First-principles data

As4 Mg2 Si1 Sn1 [#82] was studied in HSE06, where its calculated band gap equals 1.83 eV.
The (10-10) surface of Fe6Ge2P [P-62m] (10.9 Å film) was studied in PBEsol, where its total magnetic moment per atom equals 1.32 μ_B/atom.
Within HSE06, Pb substituting for In in Ti4AuInC2 [P-6m2] (1 in 4) is found to have a substitution energy of 0.31 eV.
Within r2SCAN, a neutral vacant oxygen site (site 2 of 3) in Ba5 Li1 Nb4 O15 [#166] (25-atom cell) is found to have an average nearest-neighbor outward relaxation at the defect site of 0.168 angstrom and a largest displacement magnitude among host-lattice atoms of 0.273 angstrom.
N substituting for C in Al2CO [P-4m2] (1 in 8) was studied in revM06, where its calculated widest DOS gap near the Fermi level EF equals 1.929 eV and its calculated energy of the lowest unoccupied state relative to the highest occupied state equals 0.000 eV.
Hf2 Zr7 [#189] was studied in optPBE-vdW, where its electronic DOS in a window of about ±0.4 eV centered on the Fermi energy equals 1.183 states/eV per atom.
Within BEEF-vdW, the (100) surface of Sr2IrO3 [Immm] (7.3 Å film) (remark: doubtful: it includes the strain energy of another functional's geometry) is found to have a γ_surf of 1.16 J/m².
Within r2SCAN, a thin (010)-oriented layer of Ag2 F4 Pd1 (about 9 Å thick (on the ordered crystal's own axes)) is found to have an EA of 4.52 eV.
Within TASK, the half-Heusler TaCoSn (110) surface (10.4 Å film) is found to have an ionization potential (IP) of 4.15 eV.
Within r2SCAN, neutral lithium at an interstitial site in Pb5 S2 Se2 Te1 [#8] (30-atom cell, from the pure elements) is found to have an E_form of -0.34 eV.
As measured, MoO3 (Pnma) has a band gap of 3.0 eV (orthorhombic layered). molybdite (molybdic oxide) was studied in GW (G₀W₀@r2SCAN), where its calculated widest DOS gap near the Fermi level EF equals 3.506 eV and its calculated energy of the lowest unoccupied state relative to the highest occupied state equals 3.506 eV.
the Ga2 Mg4 N1 (110) surface [#141] (4.5 Å film) was studied in r2SCAN, where its electron work function equals 3.82 eV.